DFT results

## zinc telluride (P6<sub>4</sub>22), +2.4% (11-20) biaxial strain
GGA-PBEsol results
remark: without LO-TO splitting
ω<sub>max</sub>(Γ): 187 cm-1
measured: unstrained ZnTe (zinc blende, F-43m): highest zone-centre phonon = 177 cm⁻¹ (single crystal, 300 K, off-resonance Raman)

## Na<sub>2</sub>AuBr (Fm-3m)
GGA-PBEsol results
ρ<sub>calc</sub>: 5.650 g/cm³
avg. NN distance r<sub>NN</sub>: 3.135 angstrom
a: 7.240 angstrom
mean Na-site bond distance (CN = 8): 3.135 angstrom

## L21 Co<sub>2</sub>FeSi, uniaxial [001] strain of -2.4%
HSEsol results
remark: without LO-TO splitting
ω<sub>max</sub>(Γ): 349 cm-1

## TaMoRuPt (Pmmm)
HSE12s+SOC results
calculated E<sub>gap</sub>: 0.0 eV